Simulation summary

1. Cs2FeAuCl6 [I4/mmm]: r2SCAN+rVV10 mass density 4.49 g/cm^3, decomposition energy (negative if stable) 76 meV/atom, cohesive energy per atom 3.32 eV/atom
2. Tl2HgF4 [P4/mmm]: DFT-r2SCAN E_form -1.6 eV/atom
3. TlAgCdSe2 [No. 14]: r2SCAN+rVV10 net magnetic moment μ 0.0 μB/atom
4. CrCl2F [No. 71]: r2SCAN+U net magnetic moment μ 0.0 μB/atom
5. ScOBr [Pmmn]: r2SCAN+D4 net magnetic moment μ 0.0 μB/atom
6. Y2MgSeS3 [Cmcm]: DFT-r2SCAN net magnetic moment μ 0.0 μB/atom
7. GdAgTl6 [No. 225]: DFT-r2SCAN mass density 11.54 g/cm^3, decomposition energy (negative if stable) 93 meV/atom, cohesive energy per atom 2.48 eV/atom, electronic DOS g(EF) 0.42 per eV per atom
8. Ca2MnAs2 [No. 72]: DFT-r2SCAN V/N 24 Å^3/atom
9. W2Ni3Os3 [No. 6]: DFT-PBE net magnetic moment μ 0.0 μB/atom
10. Zr2Ni6Zn [No. 12]: DFT-r2SCAN mass density 8.53 g/cm^3, decomposition energy (negative if stable) 25 meV/atom, cohesive energy per atom 4.93 eV/atom, electronic DOS g(EF) 0.61 per eV per atom
11. sodium lithium carbonate (NaLiCO3) [No. 174]: DFT-HSE06 theoretical minimum direct band gap 6.47 eV, mass density 2.28 g/cm^3, decomposition energy (negative if stable) -7 meV/atom
12. NaMnGe [No. 129]: DFT (LDA) E(lowest collinear) − E(noncollinear) 43.8 meV per magnetic atom, noncollinear stabilization energy with the crystal structure held fixed 43.8 meV per magnetic atom, stabilisation energy of non-coplanar magnetic order with respect to the lowest-energy planar or collinear order 0.0 meV per magnetic atom, stabilization energy of the most stable spin configuration found, collinear or not, relative to the trial's own configuration 50.8 meV per magnetic atom, spin-spin angle θij of the nearest noncollinear pair 106 deg, net magnetic moment per magnetic atom with unconstrained spin directions 0.00 Bohr magnetons
13. brownmillerite-type Sr2Fe2O5 [No. 46]: r2SCAN+U mass density 4.98 g/cm^3, decomposition energy (negative if stable) -17 meV/atom
14. BaSrTa2O6 [Fm-3m]: DFT-r2SCAN mass density 8.46 g/cm^3, cohesive energy per atom 6.81 eV/atom, electronic DOS g(EF) 0.225 per eV per atom
15. K2NiSn3As4 [No. 164]: DFT-r2SCAN E_form -0.4 eV/atom
16. trirutile-type nickel tantalate: r2SCAN+U (remark: the magnetic order is undecided) largest atom-resolved magnetic moment 1.72 Bohr magnetons, spontaneous magnetization 0.23 T, energetic preference for ferromagnetism over the lowest-lying alternative ordering 0.0 meV per magnetic atom [observed: ordered moment = 1.93 μB (for Ni, at 2 K, by neutron diffraction, on a powder)]